| Compound | Symmetry | System | Method | Remark | Largest on-site spin moment [μB] | expt. |
|---|---|---|---|---|---|---|
| Cr2MnO4 | Fd-3m | - | PW91 | not the ground state | 4.334 | - |
| MnPSeS2 | - | freestanding sheet | GGA-PBE | not the ground state | 3.972 | - |
| rock-salt PbSe | #225 | neutral Se monovacancy (V_Se), 32-atom host supercell | HSE | - | 0.000 | - |
| TiBrCl (100) | #129 | film thickness 4.6 Å | DFT-LDA | - | 2.094 | - |
| sodium vanadium oxide Na3VO4 | #121 | Mo-for-vanadium substitution (Mo_V), doped at 1 in 4, biaxially strained by +2.4% in the (001) plane | GGA-PBEsol | doubtful | 0.301 | - |
| manganese aluminum telluride MnAl2Te4 | #121 | - | GGA-PBEsol | - | 4.129 | - |
| strontium ruthenium niobium oxide Sr2RuNbO6 | #87 | - | HSE03 | - | 0.631 | - |
| magnesium zinc telluride Mg3ZnTe4 | #215 | Cl-for-Te substitution (Cl_Te), 1 in every 16 substituted | PBE0 | - | 0.078 | - |
| WMo3S2Se6 | #8 | Bi-for-Mo substitution (Bi_Mo) (site 1 of 3), 1 in every 6 substituted | r2SCAN+rVV10 | - | 0.223 | - |
| GdH3O3 (0001) | #176 | film thickness 7.2 Å | GGA-PBE | - | 6.794 | - |
| scandium gallium aluminum nitride Sc3Ga2AlN6 | #156 | Zn-for-Ga substitution (Zn_Ga) (site 1 of 2), 1 in every 6 substituted | GGA-PBE | - | 0.176 | - |
| sodium chromium selenide NaCrSe2 | #166 | (11-20) face, film thickness 7.4 Å | r2SCAN+rVV10 | - | 3.021 | - |
| potassium iron selenide KFeSe2 | #15 | - | GGA-PBEsol | - | 2.691 | ordered moment 3 μB (for Fe, moment perpendicular to chain) |
| barium cobalt oxide Ba2CoO4 | #62 | - | GGA-PBEsol | not the ground state | 2.736 | Ba2CoO4 (P21/c): ordered moment 2.69 μB (for Co, at 5 K, by neutron diffraction, on a single crystal) |
| SnGeSiN4 | #6 | Al-for-Sn substitution (Al_Sn) (site 1 of 2), 1 in every 4 substituted | r²SCAN | - | 0.182 | - |
| ilmenite-type NiTiO3 | - | - | PBEsol+U | - | 1.697 | ordered moment 2.2 μB (trigonal, for Ni, 4.2 K) |